DFT results

formula & space group & system & method & remark & result & experimental value \\
\hline
ordered AlP0.2As0.6Sb0.2 & Cm & (010) slab, 4.1-Å-thick slab & r2SCAN & - & mean NN distance 2.374 Å; slab thickness d between the centres of the outermost atoms 3.392 Å; minimum atomic pair distance r_min 2.281 Å & - \\
VNbSe4 & P-6m2 & Vac_Nb^{0}, 24-atom supercell, referenced to the pure elements & LDA & doubtful: it includes the strain energy of another functional's geometry & E_form 4.46 eV & - \\
MoTe2 & - & 2D sheet & PBE0@PBE & - & ionization potential 5.33 eV & - \\
WCoAl & P3112 & (0001) surface, 8.5 Å film & PBE & doubtful: it includes the strain energy of another functional's geometry & E_surf 1.65 J/m² & - \\
Pt3Au2Ag & Amm2 & (010) slab, 4.2-Å-thick slab & PBEsol & - & mean NN distance 2.648 Å; slab thickness d between the centres of the outermost atoms 2.808 Å; minimum atomic pair distance r_min 2.486 Å & - \\
ordered InAs0.5Sb0.5 & R-3m & V_As^{0}, 28-atom supercell, referenced to the pure elements & MACE-MPA-0 (machine-learned potential) & - & E_form 0.32 eV & - \\
Li4NI & R-3m & H_i^{0}, 24-atom supercell & PBE & doubtful: the moment doesn't fit the electron count, so bands are partly filled on this k-mesh & total magnetization of the cell 0.704 μB; highest spin magnetic moment among all atomic sites 0.022 μB & - \\
ZnAs & Pbca & (001) slab, 7.6-Å-thick slab & PBE & - & ionization potential 4.73 eV & - \\
In2GaSb3 & P3m1 & (11-20) slab, 6.8-Å-thick slab & AM05 & - & electron affinity χ 4.30 eV & - \\
WS2 & P63/mmc & 2D sheet, 3L & RPBE & - & ionization potential 4.93 eV & WS2 (R3m): ionisation energy 5.74 eV (film, 1 layer) \\
LaNi2SnSi & I4mm & (100) slab, 6.4-Å-thick slab & PBEsol & - & electronic density of states near the Fermi level (within about 0.2 eV) 0.798 states/eV per atom & - \\
griceite (LiF) & - & (110) slab, 9.9-Å-thick slab & PBEsol & - & E_surf 0.83 J/m² & LiF (Fm-3m): surface energy 0.34 J/m² (experimental) \\
ordered Ge0.25Si0.75 & P3m1 & Al_Ge, -1.5% (0001) epitaxial strain, dopant fraction 1/9 & PET-OMat-S (machine-learned potential) & - & substitution energy E_sub 0.60 eV & - \\
L10 CoPt & - & - & PBE & - & volume per atom 13.5 A^3/atom & volume 13.34 Å³/atom (diffraction) \\
Pd & - & (10-10) film, about 9 Å thick, with Ru for the outermost Pd & PBE & - & electronic density of states near the Fermi level (within about 0.2 eV) 1.848 states/eV per atom & - \\
scheelite-type AgReO4 & - & - & SCAN & - & calculated minimum direct band gap 2.316 eV & - \\